formula & space group & case & experiment & method & calculated band gap [eV] \\
\hline
tetragonal NbI4 & P4/mcc & - & - & PBE & 0.00 \\
AlTaO4 & P-4m2 & - & - & revTPSS & 3.08 \\
orthorhombic ordered Sn0.5Si0.5O2 & Pmmm & - & - & GW (G0W0@PBE) & 3.82 \\
monoclinic ordered Mg0.4Cd0.6Se0.2Te0.8 & Cm & under uniaxial strain of +3% in the [010] direction & - & PBE0@PBE & 2.49 \\
ordered GeSe0.5Te0.5 & - & sheet & - & HSE03 & 0.80 \\
ordered W0.5Mo0.5S1.5Se0.5 & - & sheet, -0.8% in-plane uniaxial strain perpendicular to the shortest lattice vector & - & PBE0@PBE & 2.91 \\
AlB5N6 & R32 & +2% biaxial strain in the (0001) plane & - & GFN1-xTB (tight binding) & 2.16 \\
4H-SiC & P63mc & - & band gap = 3.3 eV (4H, indirect) & PBE & 2.23 \\
PbZnSe2 & R-3m & on the lattice of PbZnS2 & - & LDA & 0.00 \\
monoclinic PdZrS4 & P2/m & - & - & B3LYP & 1.10 \\
monoclinic ordered Al0.125In0.125Ga0.75P0.25As0.75 & Cm & - & - & LDA & 0.59 \\
monoclinic InPS2Te2 & C2 & -3% biaxial (001) strain at constant perpendicular cell length & - & GW (G0W0@PBE) & 0.58 \\
kagome FeGe & - & sheared by +1.2% between the [0001] and [1-100] axes & unstrained FeGe (hexagonal kagome (CoSn type), P6/mmm): band gap = 0 eV (metallic, no gap) & PBEsol & 0.00 \\
MgCr2O4 & I41/amd & +3% biaxial strain in the (001) plane, other dimensions held & MgCr2O4 (Fd-3m): band gap = 2.98 eV (nanostructure) & PBEsol & 1.31 \\
rhombohedral AlGa2ScO6 & R3 & -3% biaxial (0001) strain at constant perpendicular cell length & - & PBEsol & 4.78 \\
wurtzite ZnS & P6_3mc & under uniaxial strain of -3.6% in the [11-20] direction & unstrained ZnS (2H, P63mc): band gap = 3.91 eV (2 K, gap at Gamma) & PBEsol & 2.02 \\
trigonal TiZrHfTe6 & P3m1 & -1.5% isotropic strain within the (0001) plane & - & optB88-vdW & 0.00 \\
triclinic Si2As3PO14 & P1 & +2% biaxial (001) strain at constant perpendicular cell length & - & PBEsol & 2.36 \\
monoclinic ordered Hf0.5Zr0.5Ta1.5Nb0.5C3 & Cm & under uniaxial strain of +0.75% in the [001] direction & - & optB88-vdW & 0.00 \\
rhombohedral LiHNb2O6 & R3 & under 3 GPa & - & PBE0@PBE & 5.57 \\
cubic SnMg2 & - & under 1 GPa & SnMg2 (Fm-3m) at ambient pressure: band gap = 0.2 eV & LDA+SOC & 0.00 \\
Ag2GaAlO4 & C2/m & - & - & HSE06@PBE & 1.64 \\
tetragonal TaKO2S & P4/mmm & under 20 GPa & - & HSE06 & 1.16 \\
trigonal ordered Hf0.5Zr0.5S0.5Se1.5 & P3m1 & +1.5% isotropic strain within the (0001) plane & - & LDA & 0.30 \\
tetragonal Zr2HfGeO8 & I-4 & +0.5% isotropic strain within the (001) plane & - & HSE06@PBE & 6.20 \\
orthorhombic CrCl2 & Pnn2 & - & - & PBEsol & 0.75 \\
BaSb2 & P21/m & - & - & PBE+D3 & 0.00 \\
monoclinic GeSiN2O & Cc & +0.5% isotropic strain within the (100) plane & - & PBE0@PBE & 5.89 \\
monoclinic ZrSi3O8 & C2 & - & - & HSE06@PBE & 6.96 \\
hexagonal ordered InSe0.5S0.5 & P-6m2 & - & - & GW (G0W0@PBE) & 1.10 \\
tetragonal ordered Zn2Ge0.5Si0.5O4 & I-4 & under uniaxial strain of +1% in the [110] direction & - & PBEsol+D3 & 2.21 \\
Al2PAs & Ima2 & - & - & HSE06 & 1.94 \\